DFT results

We ran r²SCAN+rVV10 on rhombohedral CCuNO (R3m, #160) and found that its magnetic moment is 0.00 μB per atom.
When orthorhombic ThFe2Be2 intermetallic (Fmmm, #69) is calculated with r²SCAN, the magnetic moment is 0.79 μB per atom.
When Al2Te3 (Cc) is calculated with r²SCAN, the magnetic moment is 0.00 μB per atom.
When tetragonal lutetium copper beryllium oxide Lu2CuBeO5 (P4/nmm, #129) is calculated with PBE, the magnetic moment is 0.00 μB per atom.
When SrTlBi2 (P4/mmm) is calculated with r²SCAN, the magnetic moment is 0.00 μB per atom.
We ran r²SCAN+U on cubic barium gallium uranium oxide Ba2GaUO6 (Fm-3m, #225) and found that its magnetic moment is 0.00 μB per atom.
When hexagonal thallium vanadium iodide TlVI3 (P6_3/mmc, #194) is calculated with r²SCAN+U+rVV10, the magnetic moment is 0.00 μB per atom.
When monoclinic iron gallium oxide FeGaO3 (Pc, #7) is calculated with r²SCAN, the magnetic moment is 0.00 μB per atom. Experimentally, FeGaO3 (orthorhombic Pc2_1n, Pna21) has a saturation moment per atom of 0.09 μB (ceramic, 5 K, vibrating sample magnetometry).
We ran r²SCAN+U on trigonal strontium iron oxide SrFe2O6 (P-31m, #162) and found that its magnetic moment is 0.00 μB per atom.
When monoclinic lutetium gallium niobium oxide Lu2GaNbO6 (P2_1/c, #14) is calculated with r²SCAN, the magnetic moment is 0.00 μB per atom.
When triclinic lithium calcium silver carbide LiCaAgC4 (P1, #1) is calculated with r²SCAN, the magnetic moment is 0.00 μB per atom.
We ran r²SCAN on tetragonal cesium sodium rhodium arsenide CsNaRh4As4 (P4/mmm, #123) and found that its magnetic moment is 0.00 μB per atom.